Computed values

hexagonal LaGeAl in P-6m2
functional: r²SCAN
mean atomic volume: 23.7 A^3/atom
experimental value: LaGeAl (I41md): volume = 23.23 Å³/atom (diffraction)

SnSeS4 in P2/m
functional: rVV10
mean atomic volume: 22.7 A^3/atom

AlCu in P6/mmm, +1.2% uniaxial strain along [1-100]
functional: LDA
mean atomic volume: 14.5 A^3/atom
experimental value: unstrained AlCu (C2/m): volume = 14.03 Å³/atom (diffraction)

cubic SnPb3O in Pm-3m
functional: MACE-MPA-0 (machine-learned potential)
mean atomic volume: 26.1 A^3/atom